Computed values

Within HSE03, a slab cut parallel to the (010) plane of TiRu$_3$Al$_2$ (~13 Å slab cut parallel to {110} of the cubic parent structure, with Ag occupying the outermost Al sites) is found to have a calculated band-gap energy of 0.00 eV.
Within HSE06, the (10-10) face of hexagonal Y$_3$NiSn$_5$ (P-62m) (thickness t = 19.9 Å) is found to have a calculated band-gap energy of 0.00 eV.
Within HSEsol, A15 Nb$_3$Pb is found to have a calculated band-gap energy of 0.00 eV. When it is measured, the band gap is 0 eV (A15, a metal, no gap).
The (110) face of tetragonal InSn$_3$Se$_4$ (P4/mmm) (thickness t = 14.8 Å) was studied in HSE06, where its calculated band-gap energy equals 0.00 eV.
WNi2Co (Ama2) was studied in r2SCAN, where its calculated band-gap energy equals 0.00 eV.
Within N12, the (100) face of tetragonal YPtAg$_2$ (I4/mmm) (thickness t = 8.0 Å) is found to have a calculated band-gap energy of 0.00 eV.
Within HSE06, the (001) face of orthorhombic Cs$_2$IrOCl$_5$ (Cmcm) (thickness t = 17.3 Å) is found to have a calculated band-gap energy of 2.62 eV.
Within DSH, rhombohedral LaAlO3 (R-3c) is found to have a calculated band-gap energy of 6.46 eV. Experiment gives it a band gap of 5.6 eV (single crystal, optical measurement).
Within PBEsol, the (001) surface of La3NiCu3 (C2/m) (14.5 Å film) is found to have a calculated band-gap energy of 0.00 eV.
The (311) face of cubic Mn$_3$Pt (Pm-3m) (thickness t = 6.5 Å) was studied in PBEsol (remark: doubtful), where its calculated band-gap energy equals 0.00 eV. Experiment gives bulk Mn3Pt (cubic L1_2, Pm-3m) a band gap of 0 eV (metallic, no gap).
Within GW (G₀W₀@r²SCAN), the (0001) face of corundum-type In$_2$O$_3$ (thickness t = 4.9 Å) is found to have a calculated band-gap energy of 3.22 eV. In the lab, bulk In2O3 (corundum (α), R-3c) shows an optical gap of 3.7 eV.
monoclinic Ga$_8$AlInAs$_2$P$_8$ (C2) was studied in HSE06, where its calculated band-gap energy equals 2.16 eV.